Formula; Symmetry; System; measured; Method; Remark; Result
Zr2Pt2GaBi; I-42d; +1% biaxial strain in the (110) plane; -; HSE06; -; perpendicular strain ε_⊥ along the (110) normal -0.823 %
HfS3; Cmcm; +1% biaxial strain in the (010) plane; -; HSE06+D3; -; "maximum first-shell bond length around sulfur 2.714 angstrom; perpendicular strain ε_⊥ along the (010) normal -0.455 %"
SnZrTi2O8; P422; -; -; mTASK; doubtful; hole conductivity effective mass (directional harmonic mean) 2.141 m_e
Mn3CdGe2; P6/mmm; -; -; PBEsol; -; magnetic moment per atom 1.15 μB/atom
Ga3Al5PAs7; Pm; -; -; MACE-MPA-0 (machine-learned potential); without LO-TO splitting; ω_max(Γ) 398 cm-1
SrPdS2O; Cmcm; -; -; rMS-RPBEl; -; D(E) averaged from about 0.2 eV below to about 0.2 eV above E_F 0.409 states/eV per atom
HgSnN2; I-42d; -; -; PBEsol; -; formation energy from the elements 0.42 eV/atom
YAl3B4O12; R32; at 16 GPa; YAl3B4O12 (R32) at ambient pressure: optical gap 7.5 eV (ultraviolet transmission cutoff); GW (G0W0 from r2SCAN); -; calculated bandgap energy 8.57 eV
ZnTlGaSe2Te2; C2; -; -; HSE06; -; effective mass of electrons 0.19 m_e
Nb4Ru2CoCu; Amm2; -; -; PET-OMat-S (machine-learned potential); -; formation energy from the elements -0.05 eV/atom
BiSb5Te9; P3m1; -; -; rVV10; -; average volume per atom 34.5 A^3/atom
LaZr2Pb; Cmcm; on the lattice of LaZr2Sn; -; PBEsol; -; calculated bandgap energy 0.00 eV